DFT (PBEsol) run on Zn2SSe (P3m1) finished: calculated energy band gap = 1.5 eV
HSE06 hybrid DFT run on Rb2VBr4I2 (#12) (remark: doubtful: the cell isn't fully relaxed) finished: calculated energy band gap = 1.0 eV
r2SCAN-L run on ordered Ti0.5Hf0.5C (#166) finished: calculated energy band gap = 0.0 eV
HSEsol+SOC run on K2NiF4-type rubidium tetrafluorozincate (#139) finished: calculated energy band gap = 6.7 eV
HSE06 hybrid DFT run on Au2Al2SeS3 (#5) finished: calculated energy band gap = 2.5 eV
r2SCAN0 run on zincblende beryllium telluride, strained +2.25% in shear between [110] and [001] finished: calculated energy band gap = 3.5 eV [observed: unstrained BeTe (F-43m): band gap 2.8 eV (indirect)]
DFT (PBEsol) run on La2PdTe (R-3m) finished: calculated energy band gap = 0.0 eV
WC run on rocksalt aluminum nitride, +1% biaxial strain in (001), no Poisson relaxation finished: calculated energy band gap = 4.2 eV [observed: unstrained AlN (adamantine, P63mc): band gap 6.2 eV (300 K)]
HSE06 hybrid DFT run on TaRuPtPd (Pmmm) finished: calculated energy band gap = 0.0 eV
MS-PBEl run on Os6AlSi (#123) finished: calculated energy band gap = 0.0 eV
SOGGA run on Zn2Hg4Se5Te (#156), +3% (10-10) biaxial strain finished: calculated energy band gap = 0.0 eV
r2SCAN meta-GGA run on Sn3HfO8 (#12), with the lattice vectors of Sn3GeO8 finished: calculated energy band gap = 3.6 eV
LAK run on ordered In0.5Al0.5Sb (#115), at a pressure of 1 GPa finished: calculated energy band gap = 0.9 eV
r2SCAN+rVV10 run on Ba2TiMnO6 (#225), with the lattice vectors of Ba2ZrMnO6 finished: calculated energy band gap = 1.1 eV
TASK run on orthorhombic cadmium diphosphide, +2.4% biaxial strain in (001), no Poisson relaxation finished: calculated energy band gap = 2.2 eV [observed: unstrained CdP2 (P43212): band gap 2.02 eV (single crystal, 293 K)]
r2SCAN+rVV10 run on CrTiSi3C5 (#156) finished: calculated energy band gap = 0.3 eV
revTPSS run on Ga2Al4N3As3 (#25) finished: calculated energy band gap = 0.0 eV
HSEsol run on Cs2SrMnBr6 (#225) finished: calculated energy band gap = 4.7 eV
r2SCAN+SOC run on InVO4 (P2/c), on the lattice of InTaO4 finished: calculated energy band gap = 1.8 eV
DFT-LDA run on CaF2 (calcium fluoride) (#58) finished: calculated energy band gap = 6.8 eV [observed: CaF2 (Fm-3m): band gap 12.1 eV (bulk)]
HISS+SOC run on SnBi4Se7 (#164) finished: calculated energy band gap = 0.2 eV
DFT (PBEsol) run on Cu2GeSTeSe (#4) (remark: doubtful: the gap is so narrow that the bands may be crossed or inverted) finished: calculated energy band gap = 0.1 eV
HISS run on FeRuB2 (#44) (remark: doubtful) finished: calculated energy band gap = 0.5 eV
HSE06 hybrid DFT run on Zr2SiGeO8 (#119) finished: calculated energy band gap = 6.5 eV